At the PBE+D3 level, orthorhombic SnGe<sub>3</sub>O<sub>8</sub> (space group Cmmm, No. 65) (uniaxial strain ε = -2.4% along [010]) shows a CBM effective mass of 0.21 m0.
According to optB88-vdW, trigonal TiNb<sub>2</sub>MoN<sub>4</sub> (space group P3m1, No. 156) has a mean density of states in a window of roughly ±0.2 eV centred on E<sub>F</sub> of 0.405 states/eV per atom.
When unstrained LiAlO2 (P41212) is measured, the volume is 10.43 Å³/atom (345 K, diffraction). At the rigid-ion Morse (force field) level, α-lithium aluminate (space group R-3m, No. 166) ((0001) plane strained biaxially by -2.4%) shows an atomic volume of 7.7 Å³/atom.
In the lab, ZrFe2 (Fd-3m) shows a volume of 14.83 Å³/atom (diffraction). According to MACE-MPA-0 (machine-learned potential), C15 ZrFe2 (space group Fd-3m) has an atomic volume of 14.7 Å³/atom.